When MgGaF5 (C2/c) (-3.6% biaxial strain in the (100) plane) is calculated with evGW0@r2SCAN, the computed E_gap is 10.89 eV.
When HfClI3 (P6_3mc) is calculated with evGW0@r2SCAN, the computed E_gap is 6.00 eV.
We ran BEEF-vdW on ScRhNiSn (I-4m2) (on the lattice of ScRhPtSn) and found that its net spin moment is 0.00 μB/atom.
When InAl2C (P6_3/mmc) (at 4 GPa) is calculated with r²SCAN, the atomic volume is 14.2 Å³/atom.
When C7H5N3O6 (P-1) is calculated with r2SCAN+D3(BJ) (remark: doubtful: the cell isn't fully relaxed), the atomic volume is 10.2 Å³/atom. Experimentally, it has a volume of 10.99 Å³/atom (293 K, diffraction).
When ZrMo2O8 (P-3m1) (at 1.5 GPa) is calculated with SCAN+rVV10, the conduction-band effective mass is 0.86 m₀.
We ran AM05 on SrPdAl3 (I4mm) and found that its atomic volume is 20.5 Å³/atom.
We ran GGA-PBEsol on MgBeMn2Te4 (Cm) (+1.5% uniaxial strain along [010]) and found that its net spin moment is 0.00 μB/atom.
We ran MS2 on CsCl-type FeSi (-1.5% uniaxial strain along [001]) and found that its computed E_gap is 0.00 eV. When unstrained FeSi (cubic B20, P213) is measured, the band gap is 0.07 eV (single crystal, infrared reflectivity).
When FeTe (Fm-3m) (on the lattice of GaTe) is calculated with r²SCAN, the net spin moment is 1.95 μB/atom.
We ran HSE on cubic SrVO3 (+2.25% shear strain between [110] and [001]) and found that its max. atomic spin moment m_s is 0.854 μ_B.
We ran BEEF-vdW on Rb2SbSeCl5 (I4mm) (+3.38% shear strain between [110] and [001]) and found that its E_strain is 0.853 meV per atom and its shear stress is 0.246 GPa.